Simulation summary

Task: estimate the r²SCAN result for Al₆As₈GaIn (space group #8).
Answer: volume 23.5 A^3/atom

When unstrained C7H11NO5 (P-1) is measured, the volume is 9.05 Å³/atom (295 K, diffraction).
Q: What does HSE06+D3(BJ) give for C₇H₁₁NO₅ (space group #2) (uniaxial strain ε = +2% along [010])?
A: The volume is 8.9 A^3/atom.